With PBE+D3(BJ), we obtain for low quartz (silicon dioxide) (-0.75% isotropic strain within the (11-20) plane) a calculated smallest direct gap of 6.101 eV. Experimentally, unstrained SiO2 (P42/mnm) has an optical gap of 8.75 eV (single crystal, 290 K, optical absorption threshold).
With PET-MAD-S 1.6 (machine-learned potential), we obtain for Al2AsSb (space group R3m) (-1% uniaxial strain along [11-20]) a lowest optical phonon at the zone centre (negative if imaginary) of 61.93 cm⁻¹.
Calculations on MgZnSiO4 (space group Imma) (-2.4% uniaxial strain along [010]) with r2SCAN meta-GGA yield an energy relative to the unstrained cell of 4.926 meV/atom and a uniaxial stress, positive in tension of -6.882 GPa.
With DFT (PBE), we obtain for PbSiO4 (space group F-43m) a bulk modulus of 82 GPa.
Calculations on Mg4OSe3 (space group R3m) with HSE06 hybrid DFT yield a calculated band gap of 2.3 eV.
With GLLB-SC, we obtain for ordered Cd0.875Zn0.125Te (space group No. 156) a calculated smallest direct gap of 1.418 eV.
Calculations on ordered Mg0.5Zn0.5S0.25Se0.75 (space group No. 156) (+0.5% isotropic strain within the (0001) plane) with DFT (PBEsol) yield a strain normal to the (0001) plane of -0.389 %.
Calculations on ordered In0.75Al0.25N (space group No. 6) (uniaxially strained by -2% along [100]) with PET-OMAD-S (machine-learned potential) yield a volume of 14 Å³ per atom.